tetragonal lead titanate (space group P4mm, tetragonal) by PBE (remark: doubtful: it relaxed to a cell whose proportions differ from the given one's by over 8%) => ΔHf -2.30 eV atom⁻¹; vs measured: formation enthalpy -1145.2 kJ/mol (tetragonal, 298 K)
SnSiC2 (space group P3m1) by LDA => ΔHf 0.42 eV atom⁻¹
β-Si3N4 (space group P63/m) by PBE (remark: doubtful: it includes the strain energy of another functional's geometry) => ΔHf -1.17 eV atom⁻¹; vs measured: formation enthalpy -828 kJ/mol (powder, 298.15 K, fluorine combustion calorimetry)
zinc-blende gallium phosphide (space group F-43m, cubic) by AM05 (remark: doubtful: it includes the strain energy of another functional's geometry) => ΔHf -0.41 eV atom⁻¹; vs measured: formation enthalpy -24.4 kcal/mol (sphalerite, 298 K, dissociation pressure)
potassium plumbate (K₂PbO₃) (space group Cmcm, orthorhombic) by SevenNet-0 (machine-learned potential) => ΔHf -1.27 eV atom⁻¹
InGa3Se3S (space group P3m1) by SevenNet-l3i5+D3(BJ) (machine-learned potential) => ΔHf -0.55 eV atom⁻¹
AlGa₂InO₆ (space group Cm, monoclinic) by PBEsol+D3(BJ) (remark: doubtful: it includes the strain energy of another functional's geometry) => ΔHf -2.10 eV atom⁻¹
InVCSn (space group P3m1) by revPBE (remark: doubtful: it includes the strain energy of another functional's geometry) => ΔHf 0.72 eV atom⁻¹
GaLi (space group Fd-3m, cubic) by PET-OMAD-S (machine-learned potential) => ΔHf -0.34 eV atom⁻¹; vs measured: formation enthalpy -69 kJ/mol (by direct reaction calorimetry)
AuC₂CsN₂ (space group R-3, rhombohedral) by LAK (remark: doubtful: it includes the strain energy of another functional's geometry) => ΔHf -0.27 eV atom⁻¹
CdZn (space group P-6m2, hexagonal) by r2SCAN (remark: doubtful: it includes the strain energy of another functional's geometry) => ΔHf 0.12 eV atom⁻¹
Co2Cu3 (space group R-3m) by PBEsol => ΔHf 0.05 eV atom⁻¹